compound & space group & system & experimental value & method & remark & result \\
\hline
Pb3F5Br & Cmc2_1 & under 4.5 GPa & - & PBEsol & - & lattice constant a 4.156 Å; lattice constant b 7.207 Å; lattice constant c 20.77 Å; density 8.505 g/cm³; mean distance to the nearest neighbour 2.476 Å; mean distance from the Br site to its 19 nearest neighbours 3.601 Å \\
AlN & - & +1.2% isotropic strain within the (0001) plane & unstrained AlN (P63mc): a = 3.111, c = 4.978 Å, density 3.3 g/cm³ (ceramic, AlN > 97%) & PBEsol & - & lattice constant a 3.151 Å; lattice constant c 4.946 Å; density 3.200 g/cm³; mean distance to the nearest neighbour 1.905 Å; shortest distance from Al to its first shell of neighbours 1.905 Å; longest distance from Al to its first shell of neighbours 1.907 Å \\
Nb2O5 & Cmmm & -1.2% [100] uniaxial strain & unstrained Nb2O5 (phase not stated): density 4.47 g/cm³ (given as specific gravity) & PBE & - & lattice constant a 3.805 Å; lattice constant b 13.28 Å; lattice constant c 3.883 Å; density 4.500 g/cm³; mean distance to the nearest neighbour 1.939 Å; shortest distance from Nb to its first shell of neighbours 1.910 Å \\
Ge8Si7C & Cm & - & - & LDA & - & lattice constant a 12.59 Å; lattice constant b 3.805 Å; lattice constant c 13.21 Å; density 4.212 g/cm³; mean distance to the nearest neighbour 2.265 Å; β of the conventional cell 100.2 ° \\
Gd2Fe15Ga2C3 & R-3m & - & - & PBE+U & - & lattice constant a 8.698 Å; lattice constant c 12.57 Å \\
RbOH & Cmcm & -1% isotropic strain within the (001) plane & unstrained RbOH (B33, Cmcm): density 3.203 g/cm³ & PBE & - & lattice constant a 4.177 Å; lattice constant b 12.33 Å; lattice constant c 4.239 Å; density 3.117 g/cm³; mean distance to the nearest neighbour 1.573 Å; shortest distance from Rb to its first shell of neighbours 2.770 Å \\
SiC & P6_3/mmc & - & SiC (6H, P63mc): density 3210 kg/m³ (300 K) & PBE+D3(BJ) & - & lattice constant a 3.086 Å; lattice constant c 7.690 Å; density 2.100 g/cm³; mean distance to the nearest neighbour 1.782 Å \\
SeBr & Aea2 & +0.8% isotropic strain within the (010) plane & SeBr (Aea2): a = 14.069, b = 6.744, c = 5.309 Å (diffraction, on the paper's own axes) & rev-vdW-DF2 & - & lattice constant a 15.28 Å; lattice constant b 6.356 Å; lattice constant c 4.762 Å; density 4.563 g/cm³; mean distance to the nearest neighbour 2.401 Å; shortest distance from Br to its first shell of neighbours 2.465 Å \\
GeBi4Te7 & P-3m1 & -1% isotropic strain within the (0001) plane & unstrained GeBi4Te7 (hexagonal, P-3m1): a = 4.352 Å, density 7.61 g/cm³ & rev-vdW-DF2 & - & lattice constant a 4.344 Å; lattice constant c 24.21 Å; density 7.564 g/cm³; mean distance to the nearest neighbour 3.070 Å; shortest distance from Ge to its first shell of neighbours 3.007 Å; longest distance from Ge to its first shell of neighbours 3.007 Å \\
Nb7Co6 & R-3m & +4.5% biaxial strain in the (0001) plane & - & PBE & - & lattice constant a 5.195 Å; lattice constant c 25.18 Å; density 8.497 g/cm³; mean distance to the nearest neighbour 2.556 Å; shortest distance from Co to its first shell of neighbours 2.509 Å; longest distance from Co to its first shell of neighbours 3.098 Å \\
FeGa2Te4 & P-42m & under 3 GPa & - & PBE & - & lattice constant a 5.838 Å; lattice constant c 5.913 Å; density 5.815 g/cm³; mean distance to the nearest neighbour 2.586 Å; shortest distance from Te to its first shell of neighbours 2.563 Å; longest distance from Te to its first shell of neighbours 2.643 Å \\
Ru2RhNiAl4 & R-3m & -2% [0001] uniaxial strain & - & PBE & - & lattice constant a 4.226 Å; lattice constant c 20.18 Å; density 7.529 g/cm³; mean distance to the nearest neighbour 2.497 Å; shortest distance from Rh to its first shell of neighbours 2.525 Å; longest distance from Rh to its first shell of neighbours 2.586 Å \\
Hf2Ta3Nb2C7 & I4mm & +2% isotropic strain within the (001) plane & - & PBEsol & - & lattice constant a 3.236 Å; lattice constant c 31.20 Å; density 11.89 g/cm³; mean distance to the nearest neighbour 2.210 Å; shortest distance from Hf to its first shell of neighbours 2.248 Å; longest distance from Hf to its first shell of neighbours 2.288 Å \\
Co3NiSi8 & C2/m & -0.5% isotropic strain within the (001) plane & - & PBEsol & - & lattice constant a 12.44 Å; lattice constant b 3.743 Å; lattice constant c 6.542 Å; density 5.092 g/cm³; mean distance to the nearest neighbour 2.290 Å; shortest distance from Ni to its first shell of neighbours 2.318 Å \\
ordered Mg0.4Cd0.2Zn0.4O & Imm2 & - & - & r2SCAN & - & lattice constant a 3.283 Å; lattice constant b 3.286 Å; lattice constant c 23.39 Å; density 4.894 g/cm³; mean distance to the nearest neighbour 1.995 Å \\
Sr2Mn2O5 & Pbam & - & a = 5.523, b = 10.761, c = 3.811 Å (diffraction, on the paper's own axes) & r2SCAN & not the ground state & lattice constant a 5.529 Å; lattice constant b 10.86 Å; lattice constant c 3.806 Å; density 5.306 g/cm³; mean distance to the nearest neighbour 2.062 Å; shortest distance from O to its first shell of neighbours 1.889 Å \\
NiPt & R-3m & - & - & LDA & - & lattice constant a 2.666 Å; lattice constant c 12.43 Å; density 16.53 g/cm³; mean distance to the nearest neighbour 2.580 Å \\
Co2ZrSnH6 & Amm2 & FM state & - & PBE & - & lattice constant a 4.566 Å; lattice constant b 3.434 Å; lattice constant c 11.26 Å; density 6.279 g/cm³; mean distance to the nearest neighbour 1.737 Å \\
Co3Fe2VO8 & R-3m & - & - & PBE+U & - & lattice constant a 5.961 Å; lattice constant c 14.77 Å \\
Cs2AgCrCl6 & P-3m1 & - & - & PBE & - & lattice constant a 7.378 Å; lattice constant c 6.642 Å; density 3.385 g/cm³; mean distance to the nearest neighbour 2.678 Å; shortest distance from Cl to its first shell of neighbours 2.384 Å; longest distance from Cl to its first shell of neighbours 2.384 Å \\
ordered PbSnSe0.5S0.5Te & Pm & -1% isotropic strain within the (001) plane & - & PBE & - & lattice constant a 7.593 Å; lattice constant b 4.380 Å; lattice constant c 7.808 Å; density 6.881 g/cm³; mean distance to the nearest neighbour 3.011 Å; shortest distance from Pb to its first shell of neighbours 2.894 Å \\
TlBiSeTe & R3m & -2% biaxial strain in the (0001) plane & - & PBEsol & - & lattice constant a 4.281 Å; lattice constant c 23.23 Å; density 8.377 g/cm³; mean distance to the nearest neighbour 3.040 Å; shortest distance from Se to its first shell of neighbours 2.976 Å; longest distance from Se to its first shell of neighbours 3.126 Å \\
ordered CdS0.5Se0.5 & P-4m2 & - & - & PBEsol & - & lattice constant a 4.204 Å; lattice constant c 5.943 Å; density 5.311 g/cm³; mean distance to the nearest neighbour 2.554 Å \\
ReNiSb & F-43m & - & - & PBEsol & - & lattice constant a 5.823 Å; density 12.34 g/cm³; mean distance to the nearest neighbour 2.521 Å \\